DFT results

| formula | space group | system | theory | theoretical E_gap [eV] | observed |
|---|---|---|---|---|---|
| Ge2SSe | Pmc21 | atomically thin sheet, 2 layers | rev-vdW-DF2 | 1.12 | bulk Ge2SSe (alloy, Pnma): band gap 1.38 eV (polarised absorption and photoreflectance) |
| HfZrO4 | P21/c | (001) surface, 5.4 Å film | HSE06@PBE | 5.23 | - |
| Cu2TlSe2 | I4/mmm | (101) surface, 3.7 Å film | r2SCAN | 0.00 | - |
| LaOF | F-43m | (110) surface, 4.1 Å film | HSE06@PBE | 5.53 | - |
| InAlZnO4 | R3m | - | r2SCAN | 2.41 | - |
| InGaSe2 | Cm | atomically thin sheet, 4 layers | HSE06@PBE | 1.65 | - |
| Hf3S2Se2Te2 | C2/m | - | LDA | 0.00 | - |
| GaS | R-3m | - | PBE+D3(BJ) | 1.43 | GaS (3-layer polytype, R-3m): band gap 2.55 eV (film, room-temperature photoluminescence) |
| MgZn2O3 | Ama2 | - | PBE | 1.62 | MgZn2O3 (alloy, P63mc): band gap 3.99 eV (film, optical transmission) |
| Ti4CN3 | P4/mmm | (110) surface, 6.4 Å film | LDA | 0.00 | - |
| dhcp Co | P63/mmc | (0001) surface, 18.2 Å film | PBE | 0.00 | bulk Co (phase not stated): band gap 0 eV (a metal, no gap) |
| SiGe9 | Cm | - | r2SCAN | 0.53 | - |
| (010)-oriented CaCd2C3N6 surface | C2/m | 10.7 Å film | PBE0@PBE | 4.46 | - |
| BiSbSe3 | Cm | atomically thin sheet, 1 layer | PBE+D3 | 0.89 | - |
| (010)-oriented hafnium orthosilicate surface | Cmmm | 9.8 Å film | HSE06@PBE | 2.98 | bulk HfSiO4 (amorphous): band gap 6.0 eV |
| (100)-oriented tantalum(V) oxide surface | Cmmm | 9.7 Å film | PW91 | 2.02 | bulk Ta2O5 (phase not stated): band gap 3.85 eV (crystalline) |
| (11-20)-oriented Al2CS surface | R3m | 6.9 Å film | PBE0@PBE | 2.66 | - |
| CuAl4 | C2/m | (001) surface, 17.8 Å film | PBE+D3 | 0.00 | - |
| ZnTe | F-43m | (110) surface, 10.9 Å film | HSE06@PBE | 2.39 | bulk ZnTe (cubic, F-43m): band gap 2.25 eV (300 K) |
| table salt | - | thin (001)-oriented layer, about 14 Å thick, with Ag for the outermost Na | PBEsol | 1.61 | - |
| BaSrZnWO6 | F-43m | - | PBEsol | 2.89 | BaSrZnWO6 (Fm-3m): band gap 3.5 eV (powder, 295 K, diffuse reflectance) |
| SnPtS4 | - | sheet | PBE0@PBE | 2.77 | - |
| (11-20)-oriented Sn3SiGeC3 surface | R3m | 3.6 Å film | PW91 | 0.00 | - |
| (11-20)-oriented wurtzite gallium(III) phosphide surface | - | 5.7 Å film | PBEsol | 1.04 | GaP (wurtzite, P63mc): band gap 2.13 eV (nanostructure, 4 K) |
| Sc2PdPtSb2 | P-4m2 | - | HSE06 | 0.53 | - |
| CsRbSnCl6 | F-43m | - | PBE0@PBE | 4.67 | - |
| MgZnH3F | Cm | - | PBE | 1.84 | - |
| W2MoSi6 | C222 | - | HSE06+D3(BJ)-ATM | 0.31 | - |
| NbWMo | - | thin (010)-oriented layer, about 9 Å thick (on the ordered crystal's own axes), with Ta for the outermost Mo | PBEsol | 0.00 | - |
| Th4As3P | Im-3m | - | r2SCAN | 0.00 | - |
| ScGaSi2O7 | C2 | - | HSEsol | 6.00 | - |
| (010)-oriented TiWAl4 surface | Amm2 | 3.9 Å film | PBE | 0.00 | - |